DFT results

1. Hf2Au (I4/mmm, No. 139): r2SCAN D(E) averaged from about 0.2 eV below to about 0.2 eV above E_F 0.308 states/eV per atom, mean Fermi velocity ⟨v_F⟩ 5.520 10⁵ m/s, ħω_p (directional average) 3.817 eV, ħω_p,ab 4.079 eV, ω_p ∥ c 3.229 eV, ⟨ρλ⟩ (orientational average) 22.02 10⁻¹⁶ Ω m²
2. CuAu-ordered Ga2SbAs (P-4m2, No. 115): PBEsol G_Hill 35.38 GPa, modulus of elasticity (Hill average) 88.64 GPa, highest Γ-point phonon frequency of the simulation cell 239.5 1/cm, mixing energy relative to GaSb and GaAs in the F-43m structure 31.08 meV/atom, Poisson's ratio from the Hill-averaged bulk and shear moduli 0.253, polycrystalline P-wave velocity 4.425 km s⁻¹
3. CaBr2 (Fm-3m, No. 225): PBE+SOC theoretical lowest direct band-gap energy E_dir 3.803 eV
4. WMoC (P3m1, No. 156): r2SCAN bulk modulus K 310 GPa
5. NaCl, external pressure of 2 GPa: PBEsol unit cell dimension a 5.476 Å, ρ 2.365 g/cc, average nearest-neighbor distance 2.738 Å, minimum first-shell distance around Cl 2.738 Å, distance from chlorine to the furthest atom in its first coordination sphere 2.738 Å, change in cell volume -6.244 %; vs lab value: NaCl (Fm-3m) at ambient pressure: a = 5.639 Å (single crystal, equal to 2d of 200 planes); NaCl (rock salt, Fm-3m) at ambient pressure: density = 2.17 g/cm³
6. NbAs (P-6m2): PET-OMAD-S (machine-learned potential) c44 150.0 GPa, Poisson's ratio from the Hill-averaged bulk and shear moduli 0.260, polycrystalline P-wave velocity 5.736 km s⁻¹, shear sound speed (polycrystalline) 3.268 km s⁻¹, Debye temperature from elastic wave velocities 419.7 K; vs lab value: NbAs (Weyl semimetal phase, I41md): Debye temperature = 450 K (single crystal, calorimetric, thermal relaxation calorimetry)
7. beta1-Ni3Si, +1.6% [111] uniaxial strain, lateral dimensions fixed: PBE mean Fermi velocity ⟨v_F⟩ 1.603 10⁵ m/s, E_strain 3.157 meV/atom, uniaxial tensile stress (negative in compression) 5.744 GPa
8. W (Im-3m): r2SCAN D(E) averaged from about 0.4 eV below to about 0.4 eV above E_F 0.434 states/eV per atom
9. B20 PtAl (P213), at 1.5 GPa: PW91 D(E) averaged from about 0.2 eV below to about 0.2 eV above E_F 0.180 states/eV per atom
10. CdCl2-type CdBr2: r²SCAN+D3(BJ) mean atomic volume 29 Å³/atom
11. B2 YZn (Pm-3m): PBE D(E) averaged from about 0.2 eV below to about 0.2 eV above E_F 1.153 states/eV per atom, mean Fermi velocity ⟨v_F⟩ 2.889 10⁵ m/s, ħω_p (directional average) 4.162 eV, ⟨ρλ⟩ (orientational average) 10.06 10⁻¹⁶ Ω m²
12. pyrite FeS2: PET-OMAD-S (machine-learned potential) polycrystalline P-wave velocity 8.028 km s⁻¹, shear sound speed (polycrystalline) 4.938 km s⁻¹, Debye temperature from elastic wave velocities 697.4 K; vs lab value: longitudinal speed of sound = 7.9 km/s (pyrite, mean value for mineral), transverse speed of sound = 5.18 km/s (pyrite), Debye temperature = 645 K (calorimetric, from T^3 region of heat capacity)
13. B2NAs (P-4m2, No. 115), +1% biaxial strain parallel to (100): HSE06 theoretical energy gap 0.7 eV
14. Sr2PdO3 (Immm, No. 71): r2SCAN theoretical energy gap 0.5 eV
15. BaPb3F8 (Pm-3m, No. 221): PET-OMAD-S (machine-learned potential) mean atomic volume 18 Å³/atom
16. cubic ScF3: PBE mean atomic volume 17 Å³/atom; vs lab value: volume = 16.15 Å³/atom (300 K, diffraction)
17. zinc-blende BeS: PBEsol G_Hill 66.27 GPa, modulus of elasticity (Hill average) 162.1 GPa, c11 160.7 GPa, c12 66.07 GPa, c44 83.05 GPa
18. spinel ZnGa2O4: PBEsol unit cell dimension a 8.352 Å, ρ 6.130 g/cc, average nearest-neighbor distance 1.980 Å; vs lab value: a = 8.33 Å (spinel, X-ray diffraction), density = 6.1544 g/cm³
19. MgZnO2 (P6_3mc, No. 186): PBEsol mean atomic volume 12 Å³/atom
20. AlSb, strained +5.4% in shear between [001] and [110]: GW (G0W0 from PBE) theoretical energy gap 1.3 eV; vs lab value: unstrained AlSb (F-43m): band gap = 1.6 eV (300 K)
21. 2H-SiC (P6_3mc, No. 186), +1.5% biaxial strain parallel to (10-10): GFN1-xTB (tight binding) mean atomic volume 12 Å³/atom; vs lab value: unstrained SiC (P63mc): volume = 10.34 Å³/atom (diffraction)
22. Sn4Sb3As (Pm-3m, No. 221): PBEsol mean atomic volume 27 Å³/atom
23. TiSi2C3 (I-4m2, No. 119), -0.5% biaxial strain parallel to (001): PET-OMAD-S (machine-learned potential) average lattice thermal conductivity at room temperature 114.6 W/(m K), in-plane (⊥ c) lattice thermal conductivity at room temperature 140.8 W/(m K), average κ_L at room temperature (isotopically pure) 127.5 W/(m K)
24. B6Sb5As (Cm, No. 8): PET-OMAD-S (machine-learned potential) polycrystalline P-wave velocity 5.741 km s⁻¹, shear sound speed (polycrystalline) 3.433 km s⁻¹, Debye temperature from elastic wave velocities 439.3 K
25. CaCN2 (R-3m, No. 166), +1.6% biaxial strain parallel to (0001): r2SCAN relative change in the (0001) interplanar spacing -0.831 %
26. beta-cristobalite SiO2 (I-42d), -1.5% biaxial strain in the (110) plane: PBEsol mean atomic volume 15 Å³/atom; vs lab value: unstrained SiO2 (P3221): volume = 12.58 Å³/atom (298 K, diffraction)
27. zinc-blende HgSe, external pressure of 4 GPa: PBEsol bulk modulus K 71 GPa; vs lab value: HgSe (F-43m) at ambient pressure: bulk modulus = 50 GPa
28. 2H-SnS2: LDA hole conductivity effective mass (directional harmonic mean) 0.532 m_0
29. YScGaN3 (P3m1, No. 156): PET-OMAD-S (machine-learned potential) mean atomic volume 12 Å³/atom
30. half-Heusler LiMgP (F-43m): PBEsol (remark: doubtful) average lattice thermal conductivity at room temperature 11.31 W/(m K), average κ_L at room temperature (isotopically pure) 11.70 W/(m K)
31. NbRu2Ta (Fm-3m, No. 225): PBEsol formation enthalpy -0.2 eV/atom
32. TaWSi (P3m1, No. 156), with the lattice vectors of TaNbSi: PBEsol D(E) averaged from about 0.2 eV below to about 0.2 eV above E_F 0.541 states/eV per atom, mean Fermi velocity ⟨v_F⟩ 5.822 10⁵ m/s, ħω_p (directional average) 5.565 eV, ħω_p,ab 5.509 eV, ω_p ∥ c 5.676 eV, ⟨ρλ⟩ (orientational average) 10.03 10⁻¹⁶ Ω m²